Q: What does rigid-ion Morse (force field) give for ordered Mg0.5Zn0.5O in Pmc2_1, orthorhombic (+3% uniaxial deformation along [100])?
A: The volume is 11.9 Å³ per atom.

Task: estimate the PBEsol result for As3 Ga2 In2 P1 in Pm, monoclinic.
Answer: volume 24.6 Å³ per atom

Task: estimate the PBE+D3 result for ordered Ga0.5Al0.5P in P3m1, trigonal (at 20 GPa).
Answer: volume 17.4 Å³ per atom

Task: estimate the LDA result for CdZnTe2 in P3m1 (+3% biaxial strain in the (0001) plane).
Answer: volume 31.6 Å³ per atom

Task: estimate the GFN1-xTB (tight binding) result for Ag3 Br2 Cl2 Li1 in P4mm, tetragonal (+2% uniaxial deformation along [100]).
Answer: volume 22.4 Å³ per atom

Q: What does PBE give for C4 Nb3 Zr1 in R-3m, rhombohedral?
A: The volume is 11.7 Å³ per atom.

When Al1 Na1 Si1 (P4/nmm) is measured, the volume is 21.03 Å³/atom (diffraction).
Task: estimate the rev-vdW-DF2 result for Al1 Na1 Si1 in P4/nmm, tetragonal.
Answer: volume 20.6 Å³ per atom

Q: What does PBEsol give for Ge1 Mg1 N2 in P-6m2, hexagonal?
A: The volume is 11.0 Å³ per atom.

Measurements on GaP (F-43m) find a volume of 20.24 Å³/atom (diffraction).
Q: What does PBE give for cubic GaP?
A: The volume is 20.8 Å³ per atom.

Task: estimate the SCAN result for Si2 Ta1 V1 in Pmmm, orthorhombic.
Answer: volume 14.1 Å³ per atom

Task: estimate the Stillinger-Weber (force field) result for Cd1 S2 Te2 Zn3 in Cmm2, orthorhombic.
Answer: volume 25.3 Å³ per atom

Q: What does r2SCAN give for Hg1 Pb2 Sn2 Te5 in P4mm, tetragonal (at 2 GPa)?
A: The volume is 30.5 Å³ per atom.

Q: What does PBE give for ordered Mo5Ge1.5Si1.5 in Fmm2, orthorhombic (-2.4% uniaxial deformation along [100])?
A: The volume is 14.6 Å³ per atom.

Q: What does rev-vdW-DF2 give for Ge2 In1 Sb1 Te5 in P-3m1, trigonal (+1.6% isotropic strain within the (0001) plane)?
A: The volume is 30.3 Å³ per atom.

As measured, TiO2 (P21/c) has a volume of 8.68 Å³/atom (diffraction).
Task: estimate the MACE-MPA-0+D3(BJ) (machine-learned potential) result for baddeleyite-type TiO2 in P2_1/c, monoclinic.
Answer: volume 9.7 Å³ per atom

Q: What does PBEsol give for Ta2MoVC4 in C2/m (-1% biaxial strain in the (001) plane)?
A: The volume is 10.1 Å³ per atom.